Calculated properties

Compound; Symmetry; System; experimental value; Theory; Remark; Result
LaScOs; #129; -; -; r²SCAN; -; "crystallographic density D_x 8.857 g/cm3; lattice parameter a 4.586 Å; mean Os-site bond distance (CN = 5) 2.729 Å"
NiAl; #156; -; NiAl (CsCl type, Pm-3m): formation enthalpy -28.3 kcal/mol (298 K); GGA-PBEsol; -; E_form -0.26 eV/atom
GaAlN2; P4/nmm; -; -; mBJ; -; theoretical electronic band gap 3.48 eV
Zn₄Se₃Te; #121; -; -; GGA-PBEsol; -; "elastic modulus C33 83.47 GPa; elastic modulus C44 37.42 GPa; Hill-averaged Poisson ratio 0.304; longitudinal sound speed in the polycrystalline material 4.209 km s⁻¹; speed of sound (shear waves, polycrystal) 2.234 km s⁻¹; Debye temperature from elastic constants 258.9 K"
Zn₄SSe₂Te; #121; -; -; Stillinger-Weber (force field); -; V/N 23.5 Å3/atom
W₂N; #59; -; -; HSE; -; theoretical electronic band gap 0.00 eV
GaAl₅; #187; -; -; OFR2; -; average DOS within approximately ±0.2 eV of the Fermi level 0.368 states/eV per atom
VNi₆Sn; #123; -; -; r²SCAN; without LO-TO splitting; maximum zone-center phonon frequency (no LO-TO splitting) 293 cm⁻¹
SnSi₇C₈; #216; -; -; HSE; -; theoretical lowest direct band-gap energy E_dir 2.240 eV
MgScRu; #189; -; -; PBEsol+DMFT; -; "maximum PM-phase persistent d-shell moment 0.061 μ_B; largest equal-time local magnetic moment of any d shell 1.395 μ_B; mass enhancement m*/m 1.065"
Pt₄Ni₆LiAu; #139; -; -; r²SCAN; -; "average DOS within approximately ±0.4 eV of the Fermi level 0.949 states/eV per atom; degree of spin polarisation around E_F -60.01 %; max. atomic spin moment m_s 0.924 μ_B"
RhCu₂Al₂; #156; -; -; r²SCAN; -; E_form -0.39 eV/atom
NbPd₂Al; #123; pressurized to 6 GPa; -; GGA-PBEsol; -; lowest optical phonon frequency at Γ (imaginary shown as negative) 123.8 cm⁻¹
Y₂Cl₂IBr₃; #1; -; -; SCAN; doubtful: it includes the strain energy of another functional's geometry; energy relative to the composition-weighted average of YClBr₂ and YClI₂ in their C2/m forms 2.330 meV atom⁻¹
AgInTe₂; #5; -; AgInTe2 (I-42d): volume 33.02 Å³/atom (diffraction); optB88-vdW; -; V/N 35.7 Å3/atom
Lu₃NbN₄; #65; -; -; SevenNet-0 (machine-learned potential); -; lowest optical phonon frequency at Γ (imaginary shown as negative) 93.67 cm⁻¹